DFT results

Compound & Symmetry & System & Functional & Remark & Result & lab value \\
\hline
KNaMnSb & No. 11 & - & GGA-PBE & - & V/N 32.4 Å³/atom & - \\
HZO & No. 166 & - & GGA-PBEsol & - & CBM effective mass 0.83 m_0 & - \\
Bi2Sb2SeTe5 & No. 8 & - & PET-OMAD-S (machine-learned potential) & - & V/N 31.7 Å³/atom & - \\
GeSiO4 & C2 & - & rigid-ion Morse (force field) & - & V/N 17.6 Å³/atom & - \\
Zr5CrN6 & Pmmm & - & PET-OMat-S (machine-learned potential) & - & V/N 11.7 Å³/atom & - \\
LiGaVS4 & No. 74 & - & GGA-PBEsol & - & maximum first-shell S–neighbour separation r_max 2.527 angstrom & - \\
1T-TiSe2 & P-3m1 & - & r2SCAN+D3(BJ) & - & density of electronic states g(E) within roughly 0.2 eV on either side of the Fermi level 0.226 states/eV per atom; mean carrier speed at the Fermi energy 3.226 10⁵ m/s & - \\
MgZnSe2 & P3m1 & - & r²SCAN & - & calculated E_g 2.30 eV & - \\
3C-SiC & F-43m & -3% biaxial strain in the (110) plane & GGA-PBEsol & - & static dielectric constant 10.2 & unstrained SiC (zincblende, F-43m): static permittivity = 9.72 (low frequency) \\
Li7BiO6 & No. 146 & - & GGA-PBE & - & V/N 10.1 Å³/atom & - \\
HfSnP2I2 & No. 6 & (100) biaxial strain, ε = -2% & PBE+D3(BJ) & - & density of electronic states g(E) within roughly 0.2 eV on either side of the Fermi level 0.324 states/eV per atom; strain energy per atom 5.449 meV atom⁻¹; average in-plane stress (σ_xx + σ_yy)/2 (tensile > 0) -1.625 GPa & - \\
lanthanum aluminate & No. 156 & - & r²SCAN & - & V/N 13.5 Å³/atom & LaAlO3 (Pm-3m): volume = 11.11 Å³/atom (diffraction) \\
Ta6HfSiC4 & P-6m2 & - & GGA-PBE & - & calculated E_g 0.00 eV & - \\
sodium nitrate & No. 160 & - & GGA-PBE & - & lowest zone-centre optic mode frequency (negative when imaginary) -108.6 cm-1; ε_∞ (isotropic average) 2.270; n_avg (long-wavelength limit, mean over directions) 1.507; birefringence n_∥ − n_⊥ relative to the optic axis -0.242 & NaNO3 (nitratine, R-3c): refractive index = 1.5 (at 589 nm, mean refractive index); NaNO3 (nitratite, R-3c): size of the birefringence = 0.248 (at 589 nm) \\
Ru3Se4 & - & 2D form & GGA-PBEsol & - & average nearest-neighbor distance 2.434 angstrom; height difference Δz between the highest and lowest atoms 10.68 angstrom; unit-cell parameter a 3.184 angstrom; average Ru-site bond length (first coordination sphere) 2.813 angstrom & - \\
Sn3Ge4Se4Te3 & No. 160 & (0001) biaxial strain, ε = +0.8% & GGA-PBEsol & - & calculated lowest direct band-gap energy E_dir 0.209 eV & - \\
ZrSnSe4 & P2/m & - & LDA & - & formation energy -0.82 eV per atom & - \\
Cu3Au-type Pt3Sn & - & - & LDA & - & density of electronic states g(E) within roughly 0.2 eV on either side of the Fermi level 0.289 states/eV per atom; mean carrier speed at the Fermi energy 3.238 10⁵ m/s & - \\
Sr2CaCr6O12 & No. 174 & - & PBE+U & - & V/N 11.4 Å³/atom & - \\
MnFeNi & No. 8 & - & GGA-PBEsol & - & total magnetic moment per atom 0.00 μ_B/atom & - \\
SnZnSeTe & No. 123 & - & LDA & - & bulk modulus K 62 GPa & - \\
PbGeTi2O6 & No. 107 & (001) biaxial strain, ε = -2% & PBE+rVV10L & - & reciprocal of the direction-averaged inverse hole effective mass 0.866 m_0 & - \\
WMo3Te8 & No. 44 & uniaxially strained by +3.6% along [001], zero transverse strain & rev-vdW-DF2 & - & average nearest-neighbor distance 2.738 angstrom; shortest W–neighbor distance in the first coordination shell 2.741 angstrom; maximum first-shell W–neighbour separation r_max 2.759 angstrom & - \\
Ca2CoO2Cl2 & No. 139 & - & MACE-MPA-0 (machine-learned potential) & - & lowest zone-centre optic mode frequency (negative when imaginary) 93.87 cm-1 & - \\
InS & - & sheet, -0.75% uniaxial strain in its plane, at right angles to a shortest lattice vector & HSE06@PBE & - & electron affinity 4.07 eV & - \\
Y5Pt2Bi & I4/mcm & on the lattice of Y5Ni2Bi & GGA-PBEsol & doubtful: the average over energy may be far from the value at the Fermi level itself, and can even change the other way & density of electronic states g(E) within roughly 0.4 eV on either side of the Fermi level 0.905 states/eV per atom & - \\
HfMo3N4 & P4/mmm & - & rSCAN & - & density of electronic states g(E) within roughly 0.2 eV on either side of the Fermi level 0.631 states/eV per atom & - \\
Na8IrPtO8 & P4/m & +1.2% uniaxial strain along [110] & GGA-PBEsol & doubtful: a missing or small moment may come from starting with too little spin, or none & density of electronic states g(E) within roughly 0.4 eV on either side of the Fermi level 0.769 states/eV per atom & - \\
calcium titanate & No. 38 & - & GGA-PBEsol & - & relative energy E_rel (reference: P4mm structure) 4.84 meV atom⁻¹ & - \\
Sr2ZrTiO6 & No. 124 & ε_biax = +3% in the (001) plane, all other strains zero & GGA-PBEsol & - & strain energy per atom 23.82 meV atom⁻¹; average in-plane stress (σ_xx + σ_yy)/2 (tensile > 0) 9.679 GPa & - \\
Si2C3 & No. 119 & -2.4% [001] uniaxial strain & HSE & - & calculated lowest direct band-gap energy E_dir 2.352 eV & - \\
rock salt lithium bromide & No. 225 & - & HSE06@PBE & - & calculated E_g 6.16 eV & band gap = 7.6 eV (rock salt, mostly low-temperature values) \\